Computed values

With PET-OMat-S (machine-learned potential), we obtain for MoP (P-6m2) (+1.5% biaxial strain in the (10-10) plane) a strain energy Es of 9.193 meV per atom and an average in-plane stress (tensile positive) of 6.727 GPa.
With GGA-PBEsol, we obtain for tetragonal Ti2Ag (I4/mmm) a (ρλ)_ab of 14.41 10⁻¹⁶ Ω m² and a c-axis resistivity scaling figure of merit (ρ0λ) of 10.03 10⁻¹⁶ Ω m².
Experiment gives unstrained PdTe (P63/mmc) a volume of 21.17 Å³/atom (diffraction). With GGA-PBEsol, we obtain for kotulskite (PdTe) (P63/mmc) (-0.75% biaxial strain in the (0001) plane) a cell volume per atom of 20.9 Å^3/atom.
With GGA-PBEsol, we obtain for tetragonal ordered Na0.5Li0.5Cl (P4/mmm) a cell volume per atom of 19.4 Å^3/atom.
As measured, CaS (Fm-3m) has a smallest direct gap of 5.3 eV. With GW (G₀W₀@PBE), we obtain for rocksalt CaS (Fm-3m) a calculated minimum vertical band gap of 4.959 eV.
Calculations on hexagonal ordered Hf0.75Zr0.25N (P-6m2) with SevenNet-0 (machine-learned potential) yield a cell volume per atom of 11.8 Å^3/atom.
In experiments on unstrained CuScO2 (3-layer polytype, R-3m), the optical gap is 3.88 eV (powder, UV-vis absorption spectra). With HSE06, we obtain for rhombohedral CuScO2 (R-3m) (keeping the NaScO2 lattice) a calculated minimum vertical band gap of 3.202 eV.
With PET-OMAD-S (machine-learned potential), we obtain for rhombohedral NaYSe2 (R-3m) ((0001)-plane biaxial strain: -2.4%) a strain energy Es of 8.641 meV per atom and an average in-plane stress (tensile positive) of -2.343 GPa.
With PET-OMAD-S (machine-learned potential), we obtain for Li4I3Cl (Pm-3m) (remark: doubtful: the cell and its end members may not have kept one structure) a ΔE_mix vs. Fm-3m LiCl and Fm-3m LiI of 52.33 meV per atom.
As measured, In0.5Al0.5N (alloy, wurtzite, P63mc) has an optical gap of 2.56 eV (film, sputtered on sapphire, degenerate n-type 10^20-10^21 cm-3, Burstein-Moss shifted). With HSE06@PBE, we obtain for rhombohedral ordered In0.5Al0.5N (R-3m) a calculated bandgap of 3.06 eV.
With PET-OMat-S (machine-learned potential), we obtain for IrRhAl2 (P3m1) a C44 of 21.41 GPa, a VRH Poisson's ratio of 0.349, a vL (polycrystal) of 4.811 km/s, a speed of sound (shear waves, polycrystal) of 2.315 km/s and a Debye temperature from elastic wave velocities of 316.1 K.
Calculations on YPS4 (I-4) with GGA-PBEsol yield a C13 of 20.14 GPa, a C33 of 36.29 GPa, a C44 of 17.92 GPa, a VRH Poisson's ratio of 0.264, a vL (polycrystal) of 4.127 km/s and a speed of sound (shear waves, polycrystal) of 2.338 km/s.